Within PBEsol, paratellurite (TeO2) (uniaxial strain ∥ [110]: -2.4%) is found to have a CBM effective mass of 0.76 m0.
Sc5N3P2 (R-3m) was studied in PET-OMat-S (machine-learned potential), where its ΔH_f equals -1.63 eV/atom.
HfWTi2O8 (Pm) (uniaxial strain ∥ [100]: -4.5%) was studied in r2SCAN, where its DOS near E_F (about ±0.4 eV) equals 0.480 states/eV per atom, its energy difference ΔE with respect to the unstrained lattice equals 9.880 meV per atom and its longitudinal stress in uniaxial tension (+) or compression (−) equals -5.916 GPa.
WSSe (Cm) (uniaxial strain ∥ [010]: +3%) was studied in PBE+D3(BJ), where its d_max from S to its first coordination shell equals 2.431 angstrom and its average strain perpendicular to the loading direction equals -0.629 %.
BaCa2PbO (P4/mmm) (+1% biaxial strain in the (100) plane, other dimensions held) was studied in SevenNet-0 (machine-learned potential) (remark: without LO-TO splitting), where its highest optical phonon frequency at Γ equals 250 1/cm.
AlGa2P3O12 (C2) (uniaxial strain ∥ [010]: +2%) was studied in PBE, where its d_max from P to its first coordination shell equals 1.549 angstrom and its average strain perpendicular to the loading direction equals -0.372 %.
olivine-type LiFeAsO4 was studied in PET-OMat-S (machine-learned potential) (remark: not the ground state; without LO-TO splitting), where its highest optical phonon frequency at Γ equals 841 1/cm.
CSi5 (P3m1) was studied in PET-OMat-S (machine-learned potential), where its elastic stiffness constant C44 equals 58.62 GPa, its isotropic Poisson ratio (VRH) equals 0.244, its empirically estimated Vickers hardness equals 9.218 GPa, its longitudinal acoustic velocity (polycrystalline average) equals 8.486 km s⁻¹, its transverse wave speed c_T in a polycrystalline solid equals 4.939 km s⁻¹ and its θ_D from the mean sound velocity equals 636.2 K.
Ta2Nb3N5 (C2/m) was studied in PET-OMat-S (machine-learned potential), where its wavenumber of the lowest-lying optical phonon at the Brillouin zone centre (negative if imaginary) equals -151.4 1/cm.
LiAlC (P63/mmc) was studied in PBE+D3(BJ) (remark: doubtful), where its CBM effective mass equals 0.28 m0.
KLiH2O2 (Pm) ((100) in-plane biaxial strain of -1%) was studied in SevenNet-l3i5 (machine-learned potential), where its energy difference ΔE with respect to the unstrained lattice equals 0.352 meV per atom and its average in-plane stress (tensile positive) equals -0.436 GPa.
inverse perovskite LiBaF3 was studied in LDA, where its theoretical band gap equals 6.59 eV. Experimentally, it has an optical gap of 10.08 eV (single crystal, VUV absorption edge).
Within LDA, WC-type VN (P-6m2) (under an applied pressure of 9 GPa) is found to have a density of states at the Fermi level of 0.144 states/eV per atom.
Mo2S2SeTe (P3m1) ((0001) in-plane biaxial strain of +1%) was studied in rVV10, where its a-axis lattice constant equals 3.377 angstrom, its cell parameter along the c axis equals 13.01 angstrom, its ρ equals 5.978 g cm⁻³, its mean nearest-neighbor separation equals 2.529 angstrom, its min. Se–1NN distance equals 2.581 angstrom and its d_max from Se to its first coordination shell equals 2.581 angstrom.
CsRb2CrO3 (P213) was studied in PBE+U, where its net magnetic moment μ equals 0.43 Bohr magnetons per atom.
CsCl-type RuAl was studied in RPBE, where its volume equals 13.7 Å³ per atom. Measurements on it find a volume of 13.39 Å³/atom (diffraction).
A two-dimensional crystal of Na2H6SnO6 was studied in PBE+D3(BJ), where its ionization potential (IP) equals 5.98 eV.
WO2 (P63/mmc) was studied in r²SCAN+rVV10, where its theoretical lowest direct band-gap energy E_dir equals 1.767 eV.
Heusler MgNi2In was studied in PET-OMat-S (machine-learned potential), where its wavenumber of the lowest-lying optical phonon at the Brillouin zone centre (negative if imaginary) equals 127.0 1/cm.
24R-SiC ((0001) in-plane biaxial strain of +3%) was studied in MEAM (force field), where its energy difference ΔE with respect to the unstrained lattice equals 30.50 meV per atom and its average in-plane stress (tensile positive) equals 15.00 GPa.
Within r2SCAN, a two-dimensional crystal of BiSbTe3 (remark: doubtful) is found to have an ionization potential (IP) of 5.31 eV.
In2GeSiO7 (Cm) was studied in SevenNet-l3i5 (machine-learned potential), where its K_0 equals 132 GPa.
Within PBE+D3(BJ), ZrTiCl8 (P2) (lattice fixed to that of HfZrCl8) (remark: without LO-TO splitting) is found to have a highest optical phonon frequency at Γ of 437 1/cm.
ZnLi (Pm-3m) was studied in PET-MAD-S 1.6 (machine-learned potential), where its elastic stiffness constant C11 equals 34.03 GPa, its elastic stiffness constant C12 equals 37.23 GPa and its elastic stiffness constant C44 equals 44.83 GPa.
Within rSCAN, TaV2WSi4 (Pmmm) (under an applied pressure of 4 GPa) is found to have a DOS near E_F (about ±0.2 eV) of 0.578 states/eV per atom.
YAlO3 (Imma) (uniaxial strain ∥ [001]: +1.5%) was studied in GW (G0W0@PBE), where its theoretical band gap equals 6.23 eV.
SnGeSSe (Pm) was studied in rev-vdW-DF2, where its theoretical band gap equals 0.58 eV.
CaCd2P2 (P-3m1) (under an applied pressure of 6 GPa) was studied in HSE06, where its theoretical lowest direct band-gap energy E_dir equals 1.949 eV. Experimentally, CaCd2P2 (P-3m1) at ambient pressure has a band gap of 1.58 eV (powder, photoluminescence).
HfZr2TiO8 (Cm) was studied in PBE, where its min. O–1NN distance equals 1.922 angstrom and its d_max from O to its first coordination shell equals 2.247 angstrom.
beta′-AgZn was studied in PBE, where its DOS near E_F (about ±0.2 eV) equals 0.250 states/eV per atom and its ⟨v_F⟩ equals 14.02 10⁵ m/s.
Ta2SiGe3 (Amm2) was studied in PBEsol, where its DOS near E_F (about ±0.2 eV) equals 0.286 states/eV per atom.
A two-dimensional crystal of MoS2 (uniaxial strain of +0.75% parallel to the shortest primitive vector) was studied in REBO (force field), where its wavenumber of the lowest-lying optical phonon at the Brillouin zone centre (negative if imaginary) equals 282.2 1/cm.